Formula; Space group; Case; Theory; Result; experiment
Rb4Br3Cl; Im-3m; -; MACE-MPA-0 (machine-learned potential); wavenumber of the lowest-lying optical phonon at the Brillouin zone centre (negative if imaginary) 26.99 1/cm; -
NaCl-type sodium bromide; -; -1.2% (001) biaxial strain; AM05; "wavenumber of the lowest-lying optical phonon at the Brillouin zone centre (negative if imaginary) 117.1 1/cm; average high-frequency dielectric constant 2.859; long-wavelength refractive index n∞ averaged over polarisation directions 1.691; optical anisotropy Δn (ne − no) 0.000"; unstrained NaBr (Fm-3m): electronic permittivity = 2.6, refractive index = 1.642 (at 589 nm)
AlCuSSe; R3m, No. 160; -0.75% (11-20) biaxial strain; DFT (PBE); wavenumber of the lowest-lying optical phonon at the Brillouin zone centre (negative if imaginary) 54.89 1/cm; -
Co2MnGe; Fm-3m, No. 225; -; PET-OMat-S (machine-learned potential); wavenumber of the lowest-lying optical phonon at the Brillouin zone centre (negative if imaginary) 213.8 1/cm; -
tantalum monophosphide; P-6m2, No. 187; -; DFT (r2SCAN); wavenumber of the lowest-lying optical phonon at the Brillouin zone centre (negative if imaginary) 321.4 1/cm; -
Si2GeN4; P1, No. 1; uniaxial ε_[010] = +1%, ε⊥ = 0; DFT (r2SCAN); "wavenumber of the lowest-lying optical phonon at the Brillouin zone centre (negative if imaginary) 153.3 1/cm; average high-frequency dielectric constant 4.274; long-wavelength refractive index n∞ averaged over polarisation directions 2.067"; -
LiHNb2O6; R3, No. 146; -; SevenNet-0 (machine-learned potential); wavenumber of the lowest-lying optical phonon at the Brillouin zone centre (negative if imaginary) -1618 1/cm; -
Ge3Sc2Se3Te3; C2/m, No. 12; -; SevenNet-0 (machine-learned potential); wavenumber of the lowest-lying optical phonon at the Brillouin zone centre (negative if imaginary) -105.1 1/cm; -
rhombohedral Al4C3; R-3m; +1% uniaxial strain along [0001]; DFT (PBEsol); wavenumber of the lowest-lying optical phonon at the Brillouin zone centre (negative if imaginary) 167.3 1/cm; -
ordered Ga0.5Al0.5Sb; P3m1, No. 156; -1% (10-10) biaxial strain; DFT (PBEsol); wavenumber of the lowest-lying optical phonon at the Brillouin zone centre (negative if imaginary) 29.95 1/cm; -
H2CdO2; -; 2D form, in-plane εxx = εyy = +2%; PET-OMat-S (machine-learned potential); wavenumber of the lowest-lying optical phonon at the Brillouin zone centre (negative if imaginary) 197.2 1/cm; -
AlRu2Nb; P4/mmm, No. 123; -; DFT-LDA; wavenumber of the lowest-lying optical phonon at the Brillouin zone centre (negative if imaginary) 159.4 1/cm; -
hexagonal diamond elemental silicon; -; -1% (10-10) biaxial strain; SCC-DFTB (tight binding); wavenumber of the lowest-lying optical phonon at the Brillouin zone centre (negative if imaginary) 122.0 1/cm; -
SbOBr3; C2/m, No. 12; -; r2SCAN+D3(BJ); wavenumber of the lowest-lying optical phonon at the Brillouin zone centre (negative if imaginary) -49.05 1/cm; -
ordered CdS0.4Se0.2Te0.4; R3m, No. 160; under uniaxial strain of -0.75% in the [0001] direction; Stillinger-Weber (force field); wavenumber of the lowest-lying optical phonon at the Brillouin zone centre (negative if imaginary) 36.24 1/cm; -
ordered AlP0.2As0.8; I-4, No. 82; -4.5% (001) biaxial strain; DFT (PBEsol); wavenumber of the lowest-lying optical phonon at the Brillouin zone centre (negative if imaginary) 105.9 1/cm; -